DFT results

hexagonal Mg₂CrMoN₄ in #187, (1,1) superlattice by r2SCAN meta-GGA => atomic volume 9 Å3/atom
hexagonal BaAgSb in #194 by PET-OMat-S (machine-learned potential) => atomic volume 33 Å3/atom [observed: volume = 30.99 Å³/atom (diffraction)]